## InSn2TaO8 (C2/m, no. 12)
r2SCAN results
atomic volume: 12.2 Å3/atom

## LiLa2FeO6 (R-3, no. 148)
r²SCAN+U results
atomic volume: 11.3 Å3/atom

## CdI (I4/mmm)
r²SCAN+rVV10 results
atomic volume: 33.9 Å3/atom

## Ac3Au2Si2 (Imm2, no. 44)
r2SCAN results
atomic volume: 28.2 Å3/atom

## MnAlSi (Fdd2, no. 43)
r2SCAN results
atomic volume: 12.4 Å3/atom

## Rh4Ga3Sn2 (R-3m)
PBEsol results
atomic volume: 15.9 Å3/atom

## AgBe71 (P-62m, no. 189)
r2SCAN results
atomic volume: 8.1 Å3/atom

## LaIr2B2C (I4/mmm)
r2SCAN results
atomic volume: 13.1 Å3/atom

## LuAlO3 (R3c, no. 161)
r²SCAN+rVV10 results
atomic volume: 9.9 Å3/atom

## Bi2CdO6 (P-31m, no. 162)
r²SCAN+rVV10 results
atomic volume: 13.9 Å3/atom
observed: Bi2CdO6 (P321): volume 13.93 Å³/atom (diffraction)

## ThTe (Pm-3m)
r²SCAN+rVV10 results
atomic volume: 28.4 Å3/atom
observed: volume 28.27 Å³/atom (diffraction)

## LiGaO2 (I4_1/amd, no. 141)
r2SCAN results
atomic volume: 8.6 Å3/atom
observed: LiGaO2 (Pna21): volume 10.75 Å³/atom (diffraction)

## B2 SrTe
r²SCAN+rVV10 results
atomic volume: 33.3 Å3/atom

## AcCuSn (P6_3/mmc, no. 194)
r2SCAN results
atomic volume: 27.4 Å3/atom

## CsPbTeF7 (Pmn2_1, no. 31)
r2SCAN results
atomic volume: 19.4 Å3/atom

## Lu2Os2I (P-6m2, no. 187)
r2SCAN results
atomic volume: 26.0 Å3/atom

## KAlMo2O8 (P-3m1, no. 164)
PBE0 results
atomic volume: 16.1 Å3/atom

## CoNiGa3 (P3m1, no. 156)
r2SCAN results
atomic volume: 13.5 Å3/atom

## Ag2Au3SeS4 (C2/m, no. 12)
r2SCAN results
atomic volume: 22.1 Å3/atom

## MgCu2-type HfMo2
PBE results
atomic volume: 18.1 Å3/atom
observed: volume 18.13 Å³/atom (diffraction)

## CdInIO6 (P321, no. 150)
HSE06+D3 results
atomic volume: 12.4 Å3/atom

## Tl2SrXeS2 (P-3m1)
rev-vdW-DF2 results
atomic volume: 34.9 Å3/atom

## Na2PbCl6 (P21/c)
r²SCAN+rVV10 results
atomic volume: 24.9 Å3/atom

## KIr2B2H (P4/mmm, no. 123)
r2SCAN results
atomic volume: 15.3 Å3/atom